First-principles data

compound; symmetry; system; method; result; experiment
Ca3NP; Pm-3m, #221; -; perturbation theory (r²SCAN); AMSET input high-frequency relative permittivity 7.4; -
OsTm3; Pnma, #62; -; r²SCAN; "unscreened plasma frequency ωp from the r²SCAN functional 2.07 eV; line resistivity at 8 nm linewidth and 300 K (square cross-section, r2SCAN) 139.9 μΩ-cm; resistivity due to phonon scattering at 77 K, calculated with Ziman's formula 23.11 μΩ-cm; Drude relaxation time at room temperature (r2SCAN) 10.7 fs; temperature coefficient of the phonon-limited resistivity at room temperature in r2SCAN 0.342 % per K; ρ_max/ρ_min over crystal directions in r2SCAN 1.14"; -
Li2ZnSnS4; Pmn21; -; r²SCAN; low-frequency dielectric constant 7.4; -
orthorhombic bismuth niobate; -; -; strained cells' levels (r²SCAN, without spin-orbit coupling); hole deformation potential 0.8 eV; -
As2Pd4Y; P4_2/mnm, #136; -; phonons alone in r²SCAN, at 300 K; "conduction-electron mean free path at room temperature calculated with r2SCAN plus any correction for spin-orbit interaction 3.6 nm; phonon-limited electrical resistivity at room temperature 51.01 μΩ-cm"; -
Al4Co5Mn; R-3m, #166; -; r²SCAN; "shear modulus G 115 GPa; E 288 GPa"; -
(131) Au4Pb3 surface; Cmcm, #63; -; r²SCAN; surface energy σ 0.55 J/m²; -
(100) AlV surface; P4/mmm, #123; -; r²SCAN; workfunction 4.01 eV; -
Gd2O15W4; P2_1/c, #14; -; r²SCAN; mean atomic volume 16.3 Å³/atom; -
LaOSbZn; P4/nmm, #129; -; r²SCAN with the gap of HSE06, with independent particles; "imaginary refractive index k of the film at 248 nm 2.59; Re(ñ) of the film at 248 nm 1.81"; -
Bi4InLa2; P-4m2, #115; -; r²SCAN+rVV10; E_form -0.75 eV atom⁻¹; -
LaMg5Ga2; Immm; -; r²SCAN, with independent particles; "imaginary refractive index k of the film at 365 nm 3.07; Re(ñ) of the film at 365 nm 1.64"; -
AlCoNi6; Fm-3m, #225; j: 1.08, double counting: fixed, bands: r2scan, kelvin: 600; r²SCAN+DMFT at 600 K with J = 1.08 eV and a fixed double counting, paramagnetic, with an assumed rate for phonons; paramagnetic-state electrical resistivity at 600 K from dynamical mean-field theory 48 μΩ-cm; -
La2S3; Pnma; -; r²SCAN; mean atomic volume 25.3 Å³/atom; volume 25.78 Å³/atom (diffraction)
Cu12Al3Si; P4/mmm; -; r²SCAN; E_form -0.16 eV atom⁻¹; -
Al2SiTe; I-42d, #122; -; HSE; calculated direct band gap 1.58 eV; -
Sc4Se3S; Cmmm; -; GGA-PBEsol; E_form -1.77 eV atom⁻¹; -
NbO8V3; Cm, #8; -; Boltzmann equation in r²SCAN+U; "relative contribution of phonon coherences to the lattice thermal conductivity at room temperature (BTE, r2SCAN+U) 6.00 %; average phonon linewidth-to-frequency ratio at room temperature from the Boltzmann transport equation with r2SCAN+U 2.10 %"; -
(20-1) CNTa4 surface; C2/m, #12; -; r²SCAN; surface energy σ 2.33 J/m²; -
AgNa3O2; Ibam, #72; -; r²SCAN; "ρ 4.00 g/cc; ΔE vs. competing phases -32 meV/atom; atomization energy per atom 3.13 eV atom⁻¹"; -
(21-31) CoSnU surface; P-62m, #189; -; r²SCAN; surface energy σ 1.24 J/m²; -
monoclinic indium tantalate; -; temperature: 300, mass of: Ta, mass: 92.9; Boltzmann equation in r²SCAN, with Ta's mass set to 92.9; "relative coherence contribution to the lattice thermal conductivity at room temperature (BTE, r2SCAN, one element's mass changed) 2.85 %; Γ_4ph/Γ_total of heat-carrying phonons at room temperature (r2SCAN, BTE, mass of one element changed) 3.7 %; phonon MFP at 50% κL accumulation at room temperature from the r2SCAN BTE with the atomic mass of one element modified 50.8 nm; κL along a at room temperature (BTE, r2SCAN, one element's mass modified) 12.57 W m⁻¹ K⁻¹; r2SCAN lattice thermal conductivity κ_lat in the b direction at room temperature from the Boltzmann transport equation with one element's mass altered 9.09 W m⁻¹ K⁻¹; κph ∥ c (300 K, phonon BTE, DFT-r2SCAN, modified mass for one element) 15.05 W m⁻¹ K⁻¹"; -
InGaO2; Pbca; -; HSE; calculated VBM–CBM gap 1.14 eV; -
Ge2NiY3; Pnma, #62; -; r²SCAN+rVV10; E_form -0.90 eV atom⁻¹; -
AgIn5La; P4/mmm, #123; -; anisotropic Eliashberg theory in r²SCAN; anisotropic Eliashberg Tc (r2SCAN, with any spin-orbit correction) 1.2 K; -
CuFeCr4Se8; F-43m; -; r²SCAN; incompressibility 78 GPa; -
La2O; P4/mmm, #123; -; r²SCAN; "r2SCAN square-wire resistivity ρ (w = 8 nm, T = 300 K, any SOC correction included) 61.7 μΩ-cm; electron transport relaxation time τtr at room temperature (Drude model, r2SCAN, incl. any SOC correction) 3.0 fs; Ziman resistivity ρe-ph at T = 77 K (r²SCAN plus SOC correction, if any) 11.61 μΩ-cm; plasma energy ħω_p calculated with r2SCAN, including any SOC shift 5.31 eV; phonon-limited temperature coefficient of resistivity α (300 K) 0.350 % per K; resistivity anisotropy ρ_max/ρ_min (r2SCAN, with any spin-orbit correction) 1.14"; -
defect chalcopyrite cadmium gallium telluride; -; temperature: 300; r²SCAN; c-axis phonon thermal conductivity κph at room temperature (Boltzmann transport equation, r²SCAN meta-GGA) 3.96 W m⁻¹ K⁻¹; -
GaHf5Sn3; P6_3/mcm, #193; -; Meep, on r²SCAN; "wire-grid extinction ratio (ER) at λ = 193 nm 21.8 dB; optical transmission through the wire-grid polarizer (WGP) at 193 nm 34 %"; -
ordered CdSnAs1.5P0.5; C2, #5; -; Boltzmann equation in r²SCAN+rVV10; "fractional contribution of intermode tunnelling to κph at room temperature from the phonon Boltzmann equation in r2SCAN 0.79 %; κph anisotropy ratio (max/min, 300 K, r2SCAN-BTE) 1.09; lowest directional κL at room temperature (r2SCAN, phonon BTE) 7.91 W m⁻¹ K⁻¹; r2SCAN Boltzmann-equation mean phonon linewidth relative to frequency at room temperature 1.27 %; directionally averaged lattice thermal conductivity κL at room temperature from the r2SCAN phonon BTE 8.31 W m⁻¹ K⁻¹"; -
AlC3Nb4; P6_3/mmc, #194; -; phonons alone in r²SCAN, at 300 K; "300 K mean free path of conduction electrons 5.6 nm; phonon-limited electrical resistivity at room temperature 42.42 μΩ-cm"; resistivity 75.2 μΩ cm (ceramic)
BiIn4Se3; I4/mmm, #139; -; r²SCAN+rVV10; "ρ 7.19 g/cc; ΔE vs. competing phases 66 meV/atom; atomization energy per atom 3.09 eV atom⁻¹; DOS(EF) 0.34 per eV per atom"; -